r²SCAN+rVV10 run on Bi2Al4O9 in Pbam, (001) surface plane finished: surface energy = 1.10 J/m2
Boltzmann equation in PET-OMat, on a structure that the potential relaxed and DFT didn't run on CuCrTeO6 in P21, temperature: 300 (remark: without scattering by electrons or spins; metallic, and in good metals electrons carry most of the heat; the lattice part leaves out scattering by electrons, so may be too high) finished: BTE-calculated LTC along the b axis at room temperature using a machine-learning force field (MLFF) = 6.39 W/(m K), c-axis lattice thermal conductivity at room temperature from the Boltzmann transport equation with a machine-learned potential = 6.43 W/(m K)
HSEsol run on Sn2Te5 in C2/m finished: calculated bandgap energy = 0.49 eV
r²SCAN, for the best-conducting or the mean polarisation run on Fe3Co in P4/mmm (remark: above a zero of ε1 at 2.10 eV that is too damped to count) finished: lowest plasmon energy (best-conducting or mean polarization) = 7.06 eV
DFT-r2SCAN run on α-La2S3 finished: mean atomic volume = 25.3 A^3/atom [experiment: volume = 25.78 Å³/atom (diffraction)]
a fit to the RPA's screening (on r²SCAN's bands) run on cubic CdTe finished: inverse screening length μ = 1.13 Å⁻¹
DFT-PBEsol run on TiV3 in P4/nmm, (001) surface plane finished: surface energy = 1.53 J/m2
Boltzmann equation in r²SCAN, with Zn's mass set to 121.8 run on ordoñezite (ZnSb2O6), temperature: 300, mass of: Zn, mass: 121.8 finished: off-diagonal share of the phonon thermal conductivity at room temperature from r2SCAN Boltzmann transport with one atomic species assigned a different mass = 1.93 %, four-phonon contribution to the total scattering rate of heat-carrying phonons at room temperature with one element's mass modified (BTE, r2SCAN) = 6.9 %, phonon mean free path at 50% cumulative lattice thermal conductivity at room temperature (BTE, r2SCAN, one element's mass changed) = 69.9 nm, lattice thermal conductivity along the a axis at room temperature from the Boltzmann transport equation in r2SCAN with the atomic mass of one element changed = 14.42 W/(m K), b-axis lattice thermal conductivity at room temperature (BTE, r2SCAN) with the atomic mass of one element changed = 14.42 W/(m K), lattice thermal conductivity along the c axis at room temperature (BTE, r2SCAN, one element's mass modified) = 15.34 W/(m K)
HSEsol run on ordered Mg0.25Cd0.25Zn0.5Te in I-42m finished: high-frequency dielectric constant = 6.70, minimum optical phonon frequency at q = 0 = 50 cm⁻¹, highest zone-centre phonon wavenumber with the longitudinal-optical (LO) correction = 285 cm⁻¹
Boltzmann equation in r²SCAN+U+rVV10 run on Ti3GeO8 in C222 finished: wave-like tunneling fraction of the lattice thermal conductivity at room temperature from the Boltzmann transport equation with r2SCAN+U = 5.81 %, lattice thermal conductivity along the least conductive direction at room temperature (BTE, r2SCAN+U) = 9.99 W/(m K), lattice thermal conductivity anisotropy κ_max/κ_min at room temperature (r2SCAN+U, BTE) = 1.49, average frequency-normalised phonon broadening at room temperature from r2SCAN+U Boltzmann transport calculations = 2.21 %, average lattice thermal conductivity at room temperature (dispersion-corrected r2SCAN+U) = 13.2 W/(m K)
r²SCAN+rVV10 run on ordered CeSb0.8As0.2 in I4/mmm finished: net magnetization = 0.00 Bohr magnetons per atom
perturbation theory (r²SCAN) run on CuMg2InS4 in I-42m finished: electronic relative permittivity ε_el provided to AMSET = 5.4